Calculated properties

Crystal	Space group	System	Functional	WF [eV]	measured
BaAl2	P6/mmm	(10-11) surface	PBE	3.08	-
AcPdGe2	Immm, no. 71	(013) surface plane	r²SCAN	3.18	-
ZrHg3	Pm-3m	(100) surface	PBE	4.14	-
CaThCu2Si2	P-3m1, no. 164	(01-12) surface plane	r²SCAN	3.70	-
CrB-type SrGe	Cmcm, no. 63	(010) surface plane	PBE	2.01	-
AcAlGe	Imma, no. 74	(100) surface plane	r²SCAN	3.23	-
YAu2	I4/mmm, no. 139	(110) surface plane	r²SCAN+rVV10	3.83	-
CsCl-type VRu	-	(211) surface plane	r²SCAN+rVV10	4.25	-
FeSi2	Fm-3m	(110) surface	PBE	4.72	FeSi2 (Cmce): work function = 4.7 eV (film, ultraviolet photoelectron spectroscopy)
Hf2Pd	I4/mmm	(001) surface	PBE	4.38	-
Hf2N	P-3m1, no. 164	(0001) surface plane	r²SCAN	4.72	-
PdAl12	Cmmm, no. 65	(171) surface plane	r²SCAN	4.24	-